With HSE06, we obtain for Ta3AlO9 [C2/c] a theoretical lowest direct bandgap of 5.06 eV and a theoretical E_gap with SO coupling of 4.96 eV.
With HSE06, we obtain for Rb2CaF4 [I4/mmm] a theoretical lowest direct bandgap of 8.17 eV and a theoretical E_gap with SO coupling of 8.16 eV.
In the lab, In2S3 (β, I41/amd) shows a smallest direct gap of 2.0 eV (300 K, optical). With HSE06, we obtain for ε-In2S3 a theoretical lowest direct bandgap of 1.62 eV.
Calculations on Mn3Na2O7 [P-1] with HSE06 yield a theoretical lowest direct bandgap of 3.50 eV.
With HSE06, we obtain for ordered Na0.25Li0.75NH2 [I-4] a theoretical lowest direct bandgap of 4.39 eV.
With HSE06, we obtain for BaSiTeO6 [P312] a theoretical lowest direct bandgap of 5.50 eV.
Experimentally, V5O9 (P-1) has a band gap of 0.2 eV. With HSE06, we obtain for Magnéli phase V5O9 [P-1] a theoretical lowest direct bandgap of 0.82 eV.
In experiments on MnNiO3 (rhombohedral, R-3), the band gap is 2.2 eV (nanostructure, UV-visible absorption). With r2SCAN+U, we obtain for ilmenite-type MnNiO3 a theoretical lowest direct bandgap of 2.43 eV.
With HSE06, we obtain for CrYTeO6 [P-31c] a theoretical lowest direct bandgap of 4.77 eV, a ρ_calc of 5.51 g/cc and a decomposition energy (negative if stable) of -22 meV/atom.
Calculations on La3FeO6 [Cmc21] with HSE06 yield a theoretical lowest direct bandgap of 4.73 eV.
With HSE06, we obtain for CuSrTeF [P4/nmm] a theoretical lowest direct bandgap of 2.54 eV.
With HSE06, we obtain for Cr2SiO4 [Fddd] a theoretical lowest direct bandgap of 3.98 eV, a ρ_calc of 4.17 g/cc and a decomposition energy (negative if stable) of 49 meV/atom.
When InAgS2 (I-42d) is measured, the band gap is 1.9 eV (chalcopyrite, direct, at unspecified low temperature, electroreflectance). Calculations on tetragonal InAgS2 with HSE06 yield a theoretical lowest direct bandgap of 1.47 eV.
With HSE06, we obtain for CsSb2S4 [P-1] a theoretical lowest direct bandgap of 2.45 eV.
With HSE06, we obtain for V5Li3O8 [R-3m] a theoretical lowest direct bandgap of 1.13 eV.
Calculations on La5V2O12 [C2] with r2SCAN+U yield a theoretical lowest direct bandgap of 1.57 eV.